First-principles data

* ordered Al₀.₅Ga₁.₅NSb (space group Cm): MACE-MPA-0 (machine-learned potential) ΔEf -0.06 eV atom⁻¹
* matlockite (PbFCl): PET-OMAD-S (machine-learned potential) volume 19.9 Å3/atom; vs experiment: volume = 20.31 Å³/atom (diffraction)
* ScN (scandium nitride) (space group P6₃mc), lattice fixed to that of InN: PET-OMAD-S (machine-learned potential) stiffness matrix element C44 65.19 GPa, isotropic Poisson ratio (VRH) 0.249, longitudinal sound velocity vl (polycrystalline) 7.506 km/s, aggregate shear-wave velocity VS 4.340 km/s, Debye temperature from elastic constants 574.8 K; vs experiment: unstrained ScN (Fm-3m): Debye temperature = 721 K
* ordered Hf₀.₂₅Ti₀.₂₅Zr₀.₅O₂ (space group P-42m), [001] axis strained uniaxially by +1.5%: PBE lattice parameter a 5.078 Å, c-axis length 5.165 Å, mass density 6.692 g/cc, mean nearest-neighbour (NN) spacing 2.009 Å, minimum distance from O to its nearest neighbors 1.871 Å, average strain perpendicular to the loading direction -0.442 %
* SnSSe (space group P-3m1), lattice fixed to that of WSSe: PBE+D3(BJ) electronic density of states near the Fermi level (within about 0.2 eV) 0.503 states/eV per atom, stiffness matrix element C11 107.2 GPa, stiffness matrix element C12 38.95 GPa, stiffness matrix element C13 69.42 GPa, stiffness matrix element C33 120.6 GPa, stiffness matrix element C44 -7.84 GPa
* CaTaTe₃ (space group P6₃/mmc): PBEsol ΔEf -0.53 eV atom⁻¹
* Mg₃P (space group Pm-3m): rSCAN (remark: doubtful) average vF 8.803 10⁵ m/s
* Cs2AgYI6 (space group Fm-3m): PBEsol (remark: doubtful) isotropic Poisson ratio (VRH) 0.330, longitudinal sound velocity vl (polycrystalline) 2.607 km/s, aggregate shear-wave velocity VS 1.312 km/s, Debye temperature from elastic constants 126.1 K
* CuPt-type In₀.₅Ga₀.₅P: r²SCAN volume 23.0 Å3/atom
* α-silicon nitride, biaxial ε∥ = +0.5%, (11-20) plane: PBEsol lattice parameter a 7.794 Å, c-axis length 5.662 Å, mass density 3.142 g/cc, mean nearest-neighbour (NN) spacing 1.735 Å, minimum distance from N to its nearest neighbors 1.729 Å, maximum first-shell N–neighbour separation r_max 1.758 Å; vs experiment: unstrained Si3N4 (α, P31c): a = 7.748, c = 5.617 Å (polycrystal, X-ray diffraction), density = 3.18 g/cm³ (x-ray diffraction)
* ZrBr (zirconium monobromide) (space group R-3m): r2SCAN+rVV10 average vF 1.764 10⁵ m/s
* ordered Ga₀.₅Al₀.₅As (space group P3m1), biaxial ε∥ = +2.4%, (0001) plane: revPBE+SOC hole effective mass (harmonic mean over directions) 0.132 m₀
* PtNiSi₂ (space group Pmc2₁), [010] axis strained uniaxially by +1.2%: r²SCAN electronic density of states near the Fermi level (within about 0.2 eV) 0.251 states/eV per atom, elastic strain energy 1.247 meV per atom, uniaxial stress (tension positive) 2.327 GPa
* PtSe2, sheet, -0.75% biaxial strain in its plane: PBEsol IP 5.66 eV
* Nb₂O₅ (niobium pentoxide) (space group Pbam), 10 GPa: GLLB-SC (remark: doubtful) CBM effective mass 0.78 m₀; vs experiment: Nb2O5 (α): electron mass = 4 m_e (oxygen-deficient, n-type, Seebeck effect)
* La2Li3Ag (space group R-3m): PBEsol lattice parameter a 5.577 Å, c-axis length 15.34 Å, mass density 4.900 g/cc, mean nearest-neighbour (NN) spacing 2.988 Å
* Ga3AlO6 (space group Cm), at 4 GPa: PBE maximum first-shell Al–neighbour separation r_max 1.810 Å, ΔV/V -2.355 %
* w-boron arsenide, biaxial ε∥ = +2.4%, (0001) plane: PBEsol elastic strain energy 17.73 meV per atom, average in-plane normal stress (+ tensile, − compressive) 8.327 GPa
* SrSiP (space group R3), lattice fixed to that of SrSiAs: PBEsol mean nearest-neighbour (NN) spacing 2.649 Å, mean bond length between the P site and its 3 nearest neighbours 2.518 Å
* Li₂SiO₃ (lithium metasilicate) (space group Cmc2₁), biaxial ε∥ = -1.6%, (100) plane: PBE CBM effective mass 0.57 m₀
* InGaN2 (space group I-42d): GFN1-xTB (tight binding) volume 14.8 Å3/atom
* ordered Ge₀.₂₅Si₀.₇₅ (space group R3m), under biaxial strain of +4.5% in the (0001) plane, other dimensions fixed: PET-MAD-S 1.6 (machine-learned potential) (remark: without LO-TO splitting) highest phonon wavenumber at q = 0 (without LO–TO splitting) 463 1/cm; vs experiment: Ge0.25Si0.75 (diamond-type random alloy, Fd-3m): highest zone-centre phonon = 502 cm⁻¹ (film, 300 K, Raman scattering)
* SbAs (space group R3m), +1.5% shear strain between [11-20] and [0001]: PBEsol (remark: without LO-TO splitting) highest phonon wavenumber at q = 0 (without LO–TO splitting) 170 1/cm
* RhCo (space group P-6m2), under biaxial strain of +2.4% in the (10-10) plane, other dimensions fixed: PBEsol (remark: without LO-TO splitting) highest phonon wavenumber at q = 0 (without LO–TO splitting) 238 1/cm
* La₂TiRuO₆ (space group P4/mmm): SevenNet-l3i5 (machine-learned potential) bulk modulus B0 191 GPa
* RhCu₃Al₈ (space group C2), biaxial ε∥ = -2.4%, (001) plane: MACE-MPA-0 (machine-learned potential) elastic strain energy 9.564 meV per atom, average in-plane normal stress (+ tensile, − compressive) -4.281 GPa
* Co₃Ni₂Cu₃Al₈ (space group Pmm2), 10 GPa: r²SCAN electronic density of states near the Fermi level (within about 0.4 eV) 0.297 states/eV per atom, spin polarization ratio near the Fermi energy 11.93 %, maximum site-projected spin moment 0.637 Bohr magnetons
* Li₂GeO₃ (lithium metagermanate) (space group Cmc2₁), biaxial ε∥ = -1.6%, (001) plane: PBEsol lattice parameter a 9.458 Å, unit cell dimension b 5.377 Å, c-axis length 4.910 Å, mass density 3.578 g/cc, mean nearest-neighbour (NN) spacing 1.799 Å, minimum distance from Li to its nearest neighbors 1.904 Å; vs experiment: Li2GeO3 (Cmc21): a = 9.634, b = 5.481, c = 4.843 Å (diffraction, on the paper's own axes); unstrained Li2GeO3 (Cmc21): density = 3.5 g/cm³ (single crystal, 293 K, ultrasonic velocity)
* Ru₂Ni (space group P4/nmm), biaxial ε∥ = -2%, (100) plane: PBEsol electronic density of states near the Fermi level (within about 0.2 eV) 1.238 states/eV per atom, elastic strain energy 19.38 meV per atom, average in-plane normal stress (+ tensile, − compressive) -12.38 GPa
* Bi₂FeAlO₆ (space group P4/mmm): PBEsol electronic density of states near the Fermi level (within about 0.2 eV) 0.309 states/eV per atom, spin polarization ratio near the Fermi energy -58.55 %
* LiCuZr₄Sb₆ (space group I-42m), [110] axis strained uniaxially by -3%: revPBE electronic density of states near the Fermi level (within about 0.4 eV) 0.556 states/eV per atom
* MoBr₃ (molybdenum tribromide) (space group P6₃/mcm), under biaxial strain of +1.6% in the (10-10) plane, other dimensions fixed: PBE+D3(BJ) calculated electronic band gap 0.00 eV